Crystal; Space group; System; Method; Remark; Result; lab value
Hf2NiGe2(010) slab; C2/m, no. 12; 7.8 Å thick film; GAM; doubtful: it includes the strain energy of another functional's geometry; γ_surf 2.2 J/m^2; -
tetragonal sodium borohydride; P4₂/nmc; substitutional Zn impurity at the B site, sublattice concentration 1/8; DFT-r2SCAN; -; "M_tot per cell 1 μB; highest spin magnetic moment among all atomic sites 0.150 μB"; -
TeO3; R-3c, no. 167; Sn substituting for Te (Sn_Te), 1 out of 8; DFT-PBEsol; -; "calculated widest DOS gap near the Fermi level EF 1.315 eV; calculated energy separation between the highest filled and lowest empty states 0.000 eV"; undoped TeO3 (VF3-type rhombohedral (phase I, beta-TeO3), R-3c): band gap 3.25 eV (powder)
Ca5Ir3O12; P-62m; Cd substituting for Ca (6-fold site), 1 in 10; mBEEF; -; DOS within ~0.4 eV of EF 0.545 states/eV per atom; -
Sc4ZrAg3; P4/mmm, no. 123; -; r2SCAN+SOC; -; DOS within ~0.4 eV of EF 1.000 states/eV per atom; -
BaY2NiO5(100) slab; Immm, no. 71; 7.5 Å thick film; DFT-r2SCAN; "not the ground state; doubtful: two programs disagree under PBEsol"; net spin moment 0.2 μ_B/atom; -
ordered MoS1.5Se0.5; Pmc21, no. 26; atomically thin sheet, 2 monolayers; r2SCAN+D3(BJ); doubtful; conduction band minimum below the vacuum level 4.9 eV; -
HfFeNi4; R3m, no. 160; -; PET-OMat-S (machine-learned potential); -; ΔHf -0.3 eV per atom; -
SrSiAs2; I-42d; (110) surface, 12.6 Å film; DFT-HSE06; -; calculated energy band gap 1.6 eV; -
ordered Ga0.75Al0.25P0.25As0.75; Pmm2, no. 25; Zn substituting for Al (Zn_Al), 1 out of 4; DFT-HSE06; -; "calculated widest DOS gap near the Fermi level EF 1.827 eV; calculated energy separation between the highest filled and lowest empty states 0.000 eV"; -
CuGa2AsTe2; F222, no. 22; -; PET-OMAD-S+D3(BJ) (machine-learned potential); -; "GH 28.37 GPa; polycrystalline Young's modulus (Hill) 74.03 GPa; Poisson's ratio (Voigt–Reuss–Hill average) 0.305; polycrystalline longitudinal sound velocity 4.103 km/s; transverse acoustic velocity vT in polycrystalline form 2.174 km/s; Debye temperature from elastic constants 248.8 K"; -
α′-Ag3In; Pm-3m, no. 221; -; vdW-DF3-opt2; -; DOS within ~0.4 eV of EF 0.329 states/eV per atom; -
Hf2NbVN4; Cm; (010) surface, 4.7 Å film; DFT-PBEsol; -; γ_surf 2.8 J/m^2; -
Ca5Pd2Ge; Fmmm, no. 69; neutral Ca vacancy (V_Ca) (site 1 of 3), 32-atom simulation cell, with respect to the elemental phases; DFT-HSE06; doubtful: it includes the strain energy of another functional's geometry; E_f 1.0 eV; -
IrRhAl4; -; (010) slab, about 7 Å thick, orientation given in the ordered crystal's axes, with platinum in place of the outermost aluminum; DFT-HSE06; -; vacuum work function 5.2 eV; -
CoFCl; -; neutral Co vacancy (V_Co) in a sheet, calculated in a cell of 36 atoms; HISS; doubtful; conduction band minimum below the vacuum level 7.9 eV; -
HfFeGe; I4/mmm, no. 139; -; BEEF-vdW; doubtful: it includes the strain energy of another functional's geometry; ΔHf -0.5 eV per atom; -
AcHO2; P21, no. 4; -; DFT-PBEsol; -; Debye temperature from elastic constants 300.7 K; -
Sc4Au2AgGa; R-3m; (11-20) surface, 7.1 Å film; DFT-PBEsol; -; γ_surf 1.3 J/m^2; -
ordered Cd0.4Hg0.4Zn0.2S(100) slab; I-4m2, no. 119; 8.1 Å thick film; DFT (LDA); -; calculated energy band gap 1.4 eV; -
RuOsTe2Se2; C2; -; DFT-r2SCAN; -; ΔHf -0.3 eV per atom; -
Fr2PdBr6; Fm-3m, no. 225; Co substituting for Pd (Co_Pd), 1 out of 4; DD-r2SCANH; doubtful; highest spin magnetic moment among all atomic sites 0.113 μB; -
hexagonal FeNiGe; -; -; optB88-vdW; not the ground state; net spin moment 0.8 μ_B/atom; -
BaV3O8; P21/m, no. 11; La substituting for Ba (La_Ba), 1 out of 4; r2SCAN+rVV10; -; "M_tot per cell 5 μB; highest spin magnetic moment among all atomic sites 0.869 μB"; -